1. Mn$_2$SiGe (space group P2$_1$, No. 4), under biaxial strain of +1.6% in the (001) plane: GGA-PBEsol net magnetic moment 0.50 μB/atom; vs experimental value: unstrained MnSi0.5Ge0.5 (alloy, B20 cubic chiral, P213): saturation moment per atom 0.5 μB (high-field magnetization)
2. MnRh$_2$S$_4$ (space group Fd-3m, No. 227): LDA (VWN) net magnetic moment 0.00 μB/atom
3. UIrAl (space group P-62m, No. 189): optPBE-vdW net magnetic moment 0.57 μB/atom; vs experimental value: saturation moment per atom 0.32 μB (magnetization)
4. TaRuNi4 (space group F-43m): PBEsol+SOC net magnetic moment 0.18 μB/atom
5. PuCd3 (space group Pm-3m): GGA-PBEsol (remark: not the ground state) net magnetic moment 0.00 μB/atom
6. AuNiPd$_2$ (space group P3m1, No. 156): DFT-LDA net magnetic moment 0.28 μB/atom
7. L10 iron platinum, sheared by +3% between the [110] and [001] axes: r2SCAN+SOC net magnetic moment 1.76 μB/atom; vs experimental value: unstrained FePt (P4/mmm): net moment 1.7 μB/atom
8. Cr$_3$Hf$_2$Ta$_3$C$_8$ (space group P2/m, No. 10), uniaxial strain ∥ [001]: +3%: r2SCAN meta-GGA (remark: doubtful) net magnetic moment 0.01 μB/atom
9. FePt$_6$Cu (space group P4/mmm, No. 123): DFT-LDA net magnetic moment 0.47 μB/atom; vs experimental value: FePt6Cu (alloy, Pm-3m): saturation moment per atom 0.5125 μB (5 K, SQUID magnetization at 5 T)
10. TiCuAgF$_8$ (space group P3m1, No. 156), under 16 GPa pressure: GGA-PBEsol (remark: doubtful) net magnetic moment 0.01 μB/atom
11. C8H32B6CrO2 (space group P21/c): optB88-vdW (remark: not the ground state; doubtful: the run may have ended in a false, metastable or unconverged electronic or spin state) net magnetic moment 0.04 μB/atom
12. MnPtSn (space group F-43m, No. 216), in the unit cell of UPtSn: HSE06 hybrid DFT net magnetic moment 1.54 μB/atom; vs experimental value: unstrained MnPtSn (C1b, F-43m): saturation moment per atom 1.14 μB
13. CrCu4 (space group I4/m): EV93 net magnetic moment 0.68 μB/atom
14. lithium hexafluoromolybdate(IV) (space group P312, No. 149), under biaxial strain of -1% in the (0001) plane: WC net magnetic moment 0.22 μB/atom
15. Cs$_2$KVCl$_6$ (space group Fm-3m, No. 225): AM05 net magnetic moment 0.20 μB/atom
16. HfZrIr$_2$Co$_2$In$_2$ (space group P-4m2, No. 115): HSE06 hybrid DFT net magnetic moment 0.25 μB/atom
17. magnetite (iron(II,III) oxide) (space group Fd-3m, No. 227), uniaxial strain ∥ [110]: +1%: MS-PBEl net magnetic moment 0.57 μB/atom; vs experimental value: unstrained Fe3O4 (inverse spinel, Fd-3m): saturation moment per atom 0.57 μB
18. vanadium pentoxide (space group I4/mmm, No. 139), in the unit cell of Nb$_2$O$_5$: DFT-LDA net magnetic moment 0.00 μB/atom
19. Co$_2$NiCu$_2$ (space group C2/m, No. 12): r2SCAN meta-GGA net magnetic moment 0.86 μB/atom
20. Ta$_2$WVTe$_8$ (space group P3m1, No. 156), under biaxial strain of -0.8% in the (0001) plane: rev-vdW-DF2 (remark: doubtful) net magnetic moment 0.07 μB/atom
21. cobalt (space group I4/mmm, No. 139): optB88-vdW net magnetic moment 1.70 μB/atom; vs experimental value: Co (hcp, P63/mmc): saturation moment per atom 1.7 μB
22. Ni$_7$Pb (space group Fm-3m, No. 225): GGA-PBEsol net magnetic moment 0.31 μB/atom
23. ScMnPt$_4$ (space group F-43m, No. 216): GGA-PBEsol net magnetic moment 0.76 μB/atom
24. IrCo$_3$Ni (space group Imm2, No. 44): r2SCAN meta-GGA net magnetic moment 0.00 μB/atom
25. BeMn$_3$Te$_4$ (space group P-4m2, No. 115): PBEsol+SOC (remark: not the ground state) net magnetic moment 1.86 μB/atom
26. Fe$_{10}$Ga$_5$Si (space group Immm, No. 71): DFT-LDA net magnetic moment 0.99 μB/atom
27. CsTiSe$_2$ (space group C2/c, No. 15): r2SCAN meta-GGA net magnetic moment 0.25 μB/atom
28. Tl$_2$NaSmCl$_6$ (space group Fm-3m, No. 225): SCAN+rVV10 net magnetic moment 0.50 μB/atom
29. tetrataenite (FeNi), +2.4% strain along [001], no Poisson relaxation: r2SCAN-L net magnetic moment 1.66 μB/atom; vs experimental value: unstrained Fe0.5Ni0.5 (alloy, Fm-3m): saturation moment per atom 1.65 μB (magnetisation)
30. MnAl4 (space group I4/m): BLYP net magnetic moment 0.27 μB/atom
31. Co7Ag (space group Fm-3m): r2SCAN+rVV10 net magnetic moment 1.64 μB/atom
32. Sr$_3$CoZnO$_6$ (space group R-3c, No. 167), AFM, alternating (0001) planes: GGA-PBEsol net magnetic moment 0.00 μB/atom